Computed values

compound; symmetry; case; functional; result; lab value
triclinic IBr3; P-1; at 2 GPa; HSE06+D3; calculated smallest direct gap 1.955 eV; -
rhombohedral ordered PbGeS1.5Se0.5; R-3m; -; AK13; calculated smallest direct gap 1.043 eV; -
orthorhombic AlAgSeTe; I212121; -; r2SCANh; calculated smallest direct gap 2.133 eV; -
rhombohedral Ga2RaBr6; R3; -; HSE06+D3(BJ); "calculated smallest direct gap 4.198 eV; shear modulus (Hill average) 3.15 GPa; Young's modulus (Hill average) 8.53 GPa; elastic constant C11 14.95 GPa; elastic constant C12 8.33 GPa; elastic constant C13 5.50 GPa"; -
cubic K3SH; Pm-3m; -; DD-RSH-CAM; calculated smallest direct gap 5.348 eV; -
rhombohedral BiRbK2F6; R3; +2% biaxial strain in the (11-20) plane; DD-RSH-CAM; calculated smallest direct gap 9.441 eV; -
rhombohedral Ag3Rb2FrP2; R-3m; -; DFT-LDA; calculated smallest direct gap 1.301 eV; -
tetragonal Na5PS; P4/mmm; -; BEEF-vdW; calculated smallest direct gap 0.770 eV; -
trigonal ordered In0.5Al0.5P; P3m1; -1.5% uniaxial strain along [0001]; WC; calculated smallest direct gap 1.527 eV; In0.5Al0.5P (alloy, F-43m): smallest direct gap = 2.61 eV (film, 6e+17 carriers per cm³, p-type cladding layer in laser structure, photoreflectance)
rhombohedral AgCa2LiBr6; R3; +4.5% uniaxial strain along [1-100]; DFT-LDA; calculated smallest direct gap 2.861 eV; -
rhombohedral boron nitride (BN); R3m; -; mTASK; calculated smallest direct gap 8.852 eV; BN (hexagonal (h-BN), P63/mmc): smallest direct gap = 6.45 eV (film, doped, 300 K, photocurrent excitation spectroscopy)
tetragonal potassium hexabromotellurate (K2TeBr6); I4/m; -; evGW@r2SCAN; calculated smallest direct gap 4.455 eV; -
tetragonal indium monoxide (InO); I4/mmm; +2% biaxial strain in the (001) plane, other dimensions held; HSE; calculated smallest direct gap 1.250 eV; -
cubic RhAsSe; P213; -; DD-RSH-CAM+SOC; calculated smallest direct gap 1.739 eV; -
rhombohedral AuCs4RbP2; R-3m; -; HSE03; "calculated smallest direct gap 1.588 eV; hole mass (harmonic mean over directions) 0.844 m_e; shear modulus (Hill average) 6.09 GPa; Young's modulus (Hill average) 16.29 GPa; elastic constant C11 27.46 GPa; elastic constant C12 15.46 GPa"; -
trigonal zinc orthotitanate (Zn2TiO4); P-3m1; -; CAM-B3LYP; calculated smallest direct gap 7.916 eV; Zn2TiO4 (cubic inverse spinel, Fd-3m): optical gap = 3.44 eV (direct Tauc plot, phase assigned within multiphase powder, diffuse reflectance Tauc plot)
cubic IrCdAgH6; F-43m; -; DSH; calculated smallest direct gap 4.923 eV; -
rhombohedral LiLaSTe; R-3m; +1.5% biaxial strain in the (10-10) plane; HSE12s; "calculated smallest direct gap 3.220 eV; energy relative to the unstrained cell 2.583 meV/atom; mean in-plane stress, positive in tension 0.980 GPa"; -
monoclinic barium metaniobate (BaNb2O6); C2/m; -; r²SCAN; calculated smallest direct gap 4.062 eV; BaNb2O6 (C2221): band gap = 3.84 eV (powder, diffuse reflectance)
GaAl6BN8; P-4m2; +2% biaxial strain in the (001) plane; DFT-LDA; calculated smallest direct gap 2.900 eV; -
BaGeO3; R-3; +0.5% biaxial strain in the (11-20) plane; HISS; calculated smallest direct gap 6.228 eV; -
tetragonal AlHg2CuS4; I-4; -; HSE; "calculated smallest direct gap 1.339 eV; hole mass (harmonic mean over directions) 0.391 m_e"; -
In3AlP3Sb; Pmm2; on the lattice of In3AlAs3Sb; HSE; calculated smallest direct gap 0.779 eV; -
CaWO4; P2/c; -; DD-RSH-CAM; calculated smallest direct gap 6.687 eV; -
hexagonal NaBrF2; P63/mmc; -1% uniaxial strain along [0001]; DFT-LDA; calculated smallest direct gap 1.389 eV; -
monoclinic C2H3AuClN; P21/m; -; HSE06+D3(BJ); calculated smallest direct gap 4.810 eV; -
orthorhombic CdCu2SiS2Se2; Fmm2; at 2 GPa; DSH; calculated smallest direct gap 2.456 eV; -
cubic AlIrZrMg; F-43m; -; HSEsol; calculated smallest direct gap 1.978 eV; -
wurtzite SiGe; P63mc; -1.2% biaxial strain in the (0001) plane; HSE; calculated smallest direct gap 1.374 eV; -
rhombohedral ordered AlP0.5Sb0.5; R3m; -; GGA-PBEsol; calculated smallest direct gap 0.362 eV; -
cubic AuCaSrAs; F-43m; on the lattice of SrCaAuSb; N12-SX; calculated smallest direct gap 0.531 eV; -
monoclinic Ga3In3SSe5; Cm; +1.5% biaxial strain in the (001) plane; rVV10; calculated smallest direct gap 0.227 eV; -